First-principles data

Calculations on CrMnSiV in #216 with r²SCAN (remark: doubtful) yield an electronic DOS in a window of about ±0.4 eV centered on the Fermi energy of 0.476 states/eV per atom, a spin polarisation in the vicinity of the Fermi level of -97.11 % and a maximum local spin moment of 1.734 Bohr magnetons.

Calculations on BCa2Rh6 (111) in #225 (d_slab = 9.3 Å) with r²SCAN+rVV10 yield a theoretical E_gap of 0.0 eV.

With r²SCAN, we obtain for AlLaPt4Zn2 (10-10) in #166 (d_slab = 3.7 Å) a theoretical E_gap of 0.0 eV.

Calculations on V_In[0] (site 5 of 6) in In6PSb5 in #8 (36-site supercell, all Δμ = 0 relative to the elemental phases) with PET-OMat-S (machine-learned potential) yield a formation energy E_f of 2.1 eV.

Calculations on SnAgAuInBi in P3m1 with GGA-PBEsol yield a ΔEf of 0.1 eV/atom.

Calculations on AuSr2 (001) in #58 (d_slab = 4.5 Å) with GGA-PBEsol yield an E_surf of 0.6 J/m².

Calculations on AlN in #136 with GGA-PBEsol yield a GH of 96.88 GPa, a Young's modulus (Voigt–Reuss–Hill average) of 248.5 GPa, an elastic stiffness coefficient c11 of 262.4 GPa, an elastic stiffness coefficient c12 of 146.1 GPa, an elastic stiffness coefficient c13 of 128.9 GPa and an elastic stiffness coefficient c33 of 401.9 GPa. Experimentally, AlN (P63mc) has a shear modulus of 131 GPa and a Young's modulus of 320 GPa (295 K, ultrasonic pulse-echo overlap).

With GAM, we obtain for V_N[0] (site 1 of 3) in C3MoN3Nb5 in #156 (48-site supercell, all Δμ = 0 relative to the elemental phases) (remark: doubtful: it includes the strain energy of another functional's geometry) a formation energy E_f of 0.8 eV.